crystal  symmetry  case  expt.  method  volume [Å3/atom]
HgSn8Se8  P2_13  no spin  -  r2SCAN+rVV10  29.1
Ti3W4C7  P6_3/mmc  -  -  r²SCAN  10.2
RuPt4  P4/nmm  -  -  r²SCAN  14.9
CdAl2SiP4  I-4  -  -  r2SCAN+rVV10  20.7
W  Pm-3n  no spin  W (Pm-3n): volume = 16.42 Å³/atom (diffraction)  r²SCAN  16.1
NaY14Ga3S12  Cm  -  -  r²SCAN  22.3
Mn2AlN3  Cm  -  -  r2SCAN+rVV10  9.8
Ba7Ta6O21  P63mc  -  -  r²SCAN  14.3
Y2Zr5O13  P1  -  -  r²SCAN  12.1
Sr5Mg24Si18  Cmmm  -  -  DFT-LDA  21.4
Mo5TcGe6Si6  Cmm2  -  -  r²SCAN  14.9
B4As3P  Pmn2_1  -  -  r2SCAN+rVV10  13.1
K3TaTe4  Cmc2_1  -  -  r2SCAN+rVV10  38.3
TiCo4Ni5  Cmmm  -  -  r²SCAN  11.0
HfGe8Si3Se24  P1  -  -  r2SCAN+rVV10  27.0
Lu2Hf4Ta2C7O  R-3m  no spin  -  r²SCAN  12.3
Ni5Cu2Zn6  I-43m  -  -  r²SCAN  12.0
Sn3S4  P2_1/c  -  -  HSE06+D3  23.0
K2PaF7  C2/c  -  volume = 15.15 Å³/atom (100 K, diffraction)  r2SCAN+rVV10  14.8
LiSi3CN3  Cmc21  -  -  HSE  9.6
BaLaAlTiO6  Pmmm  -  -  r²SCAN  11.8
half-Heusler TiPtSn  -  -  volume = 19.48 Å³/atom (diffraction)  r²SCAN  19.8
Ti2BiAs  P6_3/mmc  -  -  OFR2  19.5
In7AsP6  Cmc2_1  -  -  r2SCAN+rVV10  25.8